Computed values

Q: What does r2SCAN give for a slab cut parallel to the (110) plane of intermetallic Ba2Zn (about 12 Å thick)?
A: The workfunction is 2.40 eV.

Q: What does r2SCAN give for a (0 1 0) slab of gallium aluminum arsenide Ga2AlAs3 in Cc (3.5 Å film)?
A: The surface energy γ is 0.54 J m⁻².

As measured, undoped Sb2Te3 (R-3m) has a band gap of 0.3 eV (300 K).
Q: What does r2SCAN0 give for Sb-site Re (ReSb) in α-antimony telluride (1 in 14) (remark: doubtful: a hybrid seldom loses a moment, so this one has probably kept a false state from its start)?
A: The computed widest gap in the density of states around EF is 1.304 eV, the computed energy gap between occupied and unoccupied states is 1.304 eV, the total spin moment per cell is 0.000 μB and the largest on-site spin moment is 0.001 μB.

Task: estimate the vdW-DF3-opt2 result for Mo-site Pt (PtMo) in A15 Mo3Ge (1 in 24) (remark: doubtful: it includes the strain energy of another functional's geometry).
Answer: energy of substitution 1.22 eV

Task: estimate the r2SCAN result for a neutral Al monovacancy (VAl) (9-fold site) in intermetallic CoAl5 in I4/mcm (24-atom cell, Al-rich).
Answer: ΔEf 1.18 eV

Q: What does r2SCAN give for Sn2OFBr in Cmme?
A: The E_f is -1.55 eV per atom.

Task: estimate the rev-vdW-DF2 result for Ge-site Bi (BiGe) in tin platinum germanide SnPtGe in F-43m (1 in 8) (remark: doubtful: it includes the strain energy of another functional's geometry).
Answer: energy of substitution 0.68 eV

Task: estimate the optB86b-vdW result for intermetallic Pd3Zn2Al2 (0001) in R-3m (6.8 Å film) (remark: doubtful: it includes the strain energy of another functional's geometry).
Answer: surface energy γ 1.36 J m⁻²

Task: estimate the PBEsol result for the (010) surface of Rh5Sn in Cmmm (11.6 Å film).
Answer: workfunction 5.06 eV

Task: estimate the mBEEF result for a neutral Sb monovacancy (VSb) in cesium potassium copper antimonide CsK2Cu3Sb2 in R-3m (32-atom cell).
Answer: computed widest gap in the density of states around EF 0.895 eV and computed energy gap between occupied and unoccupied states 0.000 eV

Q: What does r2SCAN give for intermetallic Hf2NiAl3 in R-3m?
A: The mean density of states in a window of roughly ±0.4 eV centred on EF is 0.727 states/eV per atom.

Task: estimate the HSE06 result for a (11-20) film of BaMgAu2 (about 14 Å thick (on the ordered crystal's own axes), with Cu for the outermost Au).
Answer: computed electronic band gap 0.00 eV

Q: What does PBEsol+DMFT give for the strontium vanadium oxide SrV3O7 in Pmmn?
A: The largest long-lived d-shell local moment in the paramagnetic state is 1.018 μB and the maximum instantaneous local moment of a d shell is 1.602 μB.

Q: What does r2SCAN give for Hg-site Li (LiHg) (site 3 of 4) in Hg4Zn3Se2Te5 in Cm (1 in 12)?
A: The unit cell dimension a is 7.586 Å, the cell length b is 4.380 Å, the lattice parameter c is 25.59 Å, the mean dopant–neighbour distance over the 4 closest atoms is 2.614 Å and the relative change in volume per atom is -1.650 %.

Task: estimate the SevenNet-l3i5 (machine-learned potential) result for a neutral Mg monovacancy (VMg) (site 1 of 2) in ordered Mg0.4Hg0.2Zn0.4S in Cm (30-atom cell, from the pure elements).
Answer: ΔEf 4.78 eV

Task: estimate the optB88-vdW result for the (001) surface of PdNi2B in Cmcm (10.0 Å film) (remark: doubtful: it includes the strain energy of another functional's geometry).
Answer: surface energy γ 2.28 J m⁻²

Task: estimate the HSE12 result for the (110) surface of Zr5In3 in Fmmm (12.7 Å film).
Answer: mean density of states in a window of roughly ±0.2 eV centred on EF 0.714 states/eV per atom

Task: estimate the PET-MAD-S 1.6 (machine-learned potential) result for intermetallic YScCu2Ga2 in P-3m1.
Answer: V/N 17.8 Å^3/atom

Task: estimate the PBEsol result for a (11-20) slab of yttrium tin carbide Y2SnC in R-3m (3.6 Å film).
Answer: mean density of states in a window of roughly ±0.2 eV centred on EF 0.436 states/eV per atom

Q: What does r2SCAN give for I substituting for Cl (1-fold site) in K2NbCl6 in P4/mnc (1 in 24)?
A: The unit cell dimension a is 6.945 Å, the lattice parameter c is 10.42 Å, the mean distance between the dopant and the closest atom is 2.784 Å and the relative change in volume per atom is 2.785 %.

Q: What does PBEsol give for Ge-site Sb (SbGe) in La3GeS2 in P-3m1 (1 in 4)?
A: The mean density of states in a window of roughly ±0.4 eV centred on EF is 0.523 states/eV per atom.

As measured, YCuO2 (P63/mmc) has a = 3.522, c = 11.42 Å (powder).
Q: What does HSE06 give for 2H-YCuO2 in P63/mmc?
A: The unit cell dimension a is 3.527 Å and the lattice parameter c is 11.38 Å.

Task: estimate the r2SCAN result for a (1 0 1) slab of lutetium molybdenum oxide Lu2MoO6 in I-42m (15.4 Å film).
Answer: valence band maximum below the vacuum level 6.69 eV

Task: estimate the r2SCAN result for Sc-site Hf (HfSc) (next to 4 Au and 4 Cu) in intermetallic Sc3Au2Cu in P-3m1 (16.7% Hf).
Answer: unit cell dimension a 4.718 Å, lattice parameter c 11.64 Å, mean dopant–neighbour distance over the 8 closest atoms 2.848 Å and relative change in volume per atom -0.017 %